Simulation summary

PBE+D3(BJ) run on t-barium tetrafluorostannate finished: average volume per atom = 17.6 A^3/atom
GGA-PBEsol run on Ni2CoMn in No. 47 finished: unit-cell parameter a = 2.461 Å, lattice parameter b = 3.505 Å, c = 4.941 Å, calculated density = 9.010 g/cm³, mean NN distance = 2.438 Å, shortest Ni–neighbor distance in the first coordination shell = 2.416 Å
GGA-PBEsol run on Cd4SeTe3 in R3m, +3% biaxial strain in the (10-10) plane, other dimensions held (remark: doubtful: the gap is so narrow that the bands may be crossed or inverted) finished: calculated lowest direct band-gap energy E_dir = 0.128 eV
GGA-PBEsol run on CrW2Ta2Ti in No. 12 finished: unit-cell parameter a = 8.702 Å, lattice parameter b = 5.193 Å, c = 5.067 Å, calculated density = 14.40 g/cm³, mean NN distance = 2.673 Å, ∠(a, c) of the conventional cell = 123.3 deg
MACE-MPA-0 (machine-learned potential) run on tellurium (Te) in No. 51 (remark: doubtful) finished: bulk elastic modulus = 42 GPa [experiment: Te (P3121): bulk modulus = 23.3 GPa (298 K)]
LAK run on TlCuO2 in No. 166, under 6 GPa pressure finished: density of states N(E) averaged over approximately EF ± 0.2 eV = 0.126 states/eV per atom, spin polarisation near the Fermi level = -21.00 %, maximum local spin moment = 0.907 Bohr magnetons
PBE+D3(BJ) run on NbSTe in No. 164 finished: average volume per atom = 21.8 A^3/atom
PET-OMAD-S (machine-learned potential) run on Re3Sb2S3 in No. 189 (remark: without LO-TO splitting) finished: ω_max(Γ) = 400 1/cm
PET-OMat-S (machine-learned potential) run on SnAg2Sc2 in No. 127 (remark: without LO-TO splitting) finished: ω_max(Γ) = 228 1/cm
GGA-PBEsol run on PbFCl in No. 216 finished: calculated VBM–CBM gap = 3.69 eV [experiment: PbFCl (P4/nmm): band gap = 5.2 eV (single crystal, reflection spectroscopy)]
GGA-PBEsol run on ordered Hf0.25Zr0.5Ti0.25O2 in No. 12 finished: static εr = 98.8
GGA-PBE run on tetragonal perovskite SRO in No. 140 (remark: doubtful) finished: average volume per atom = 12.5 A^3/atom [experiment: SrRuO3 (Pnma): volume = 12.08 Å³/atom (diffraction)]